## orthorhombic NaLa4Te5 (Immm)
r2SCAN results
remark: +2.16 eV on another face
hydrogen adsorption energy minus chlorine adsorption energy with the r2SCAN meta-GGA functional: 2.40 eV

## orthorhombic Rb2Pd3S4 (Fddd)
r2SCAN+rVV10 results
volume per atom: 24.1 A^3/atom

## V12Ga3Ge (Pmmm), (212) surface
r2SCAN results
work function Φ: 4.05 eV

## hexagonal KCdSb (P63/mmc)
r2SCAN+rVV10 results
ρ_calc: 4.53 g/cm3
decomposition energy ΔEd (compound minus competing phases): 28 meV atom⁻¹
E_coh per atom: 2.17 eV per atom

## Sm11Y5O24 (P1)
r2SCAN results
remark: 4f moments left out
net spin moment: 0.00 μ_B/atom

## 6H-Ba3CaRu2O9, interstitial C atom (C_i)
r2SCAN results
binding energy of a single interstitial C atom: -2.37 eV
change in cell volume induced by one extra carbon atom: 17.2 Å³
change in total magnetization of the cell upon insertion of one C atom: 2 Bohr magnetons

## CaCTeO5 (Pbca)
a hybrid's calculation of manganese's light (HSE06 ΔSCF on r2SCAN+U's structure, scaled to measurement) results
Mn²⁺ photoluminescence (PL) energy: 2.274 eV

## monoclinic LuZnGaO4 (C2/m), (100) face
r2SCAN results
E_vac − E_VBM: 6.82 eV

## In2TeS2 (Cmc21)
r2SCAN+rVV10 results
net spin moment: 0.00 μ_B/atom

## tetragonal Fe4Ir (I4/m), (312) face
r2SCAN results
E_surf: 2.70 J m⁻²

## tetragonal V20Si3C8Cl (P422), without spin polarization
r2SCAN results
calculated VBM–CBM gap: 0.00 eV

## La2Cu5Ga3 (Ibam), (101) surface
r2SCAN results
E_surf: 1.10 J m⁻²

## hexagonal Cu7Ge (P-6m2)
r2SCAN results
volume per atom: 11.9 A^3/atom

## tetragonal LaGdO2 (I41/amd)
r2SCAN results
ρ_calc: 8.63 g/cm3
E_coh per atom: 6.39 eV per atom
density of states at the Fermi level: 0.454 per eV per atom

## M'-TmTaO4
r2SCAN results
remark: 4f moments left out
net spin moment: 0.00 μ_B/atom

## triclinic Ca3Ga3N5 (P-1), neutral vacancy on the N sublattice (VN), N-rich chemical potentials
r2SCAN results
ΔEf: 2.76 eV

## rhombohedral Hg5TeSe4 (R3m)
r2SCAN+rVV10 results
formation energy from the elements: -0.21 eV per atom

## rock-salt SrO (Fm-3m), no spin
r2SCAN results
volume per atom: 17.2 A^3/atom
observed: SrO (Fm-3m): volume = 17.01 Å³/atom (diffraction)

## rhombohedral AgMg8Al15O32 (R-3m)
r2SCAN results
ρ_calc: 3.76 g/cm3
decomposition energy ΔEd (compound minus competing phases): 22 meV atom⁻¹
E_coh per atom: 5.97 eV per atom

## YRhZn2 (Cmcm)
r2SCAN results
net spin moment: 0.00 μ_B/atom

## AgIn3As2Te2 (P-4m2), neutral Ag vacancy, Ag-rich
r2SCAN+rVV10 results
ΔEf: 0.43 eV

## cubic Ni27GaSi26 (Pm-3m)
r2SCAN results
compression modulus: 199 GPa

## orthorhombic Fe5Pd (Cmmm), (010) face
r2SCAN results
E_surf: 2.03 J m⁻²

## inverse spinel MgAl2O4 (P4122)
r2SCAN results
formation energy from the elements: -3.26 eV per atom
observed: MgAl2O4 (Fd-3m): formation enthalpy = -2299 kJ/mol (298 K, NIST-JANAF thermochemical tables)

## monoclinic BaGa2O4 (P21/c)
r2SCAN results
volume per atom: 15.7 A^3/atom

## orthorhombic Ba3Sn5 (Cmcm)
r2SCAN results
net spin moment: 0.00 μ_B/atom

## tetragonal InAlSe2 (I4/mcm)
r2SCAN+rVV10 results
compression modulus: 38 GPa

## keutschite (AgCu2AsS4)
DD-r2SCANH with spin-orbit coupling results
calculated VBM–CBM gap: 0.90 eV

## Mn3Co4Ga (Im-3m)
r2SCAN results
average formation energy E_f for a vacancy set: 1.63 eV

## tetragonal InAl4Sb5 (I-4)
r2SCAN results
compression modulus: 53 GPa

## hexagonal Nb3S4 (P63/m), (21-30) face
r2SCAN+rVV10 results
E_surf: 1.12 J m⁻²

## InSn2Bi (I-42d), (114) surface
r2SCAN+rVV10 results
E_surf: 0.57 J m⁻²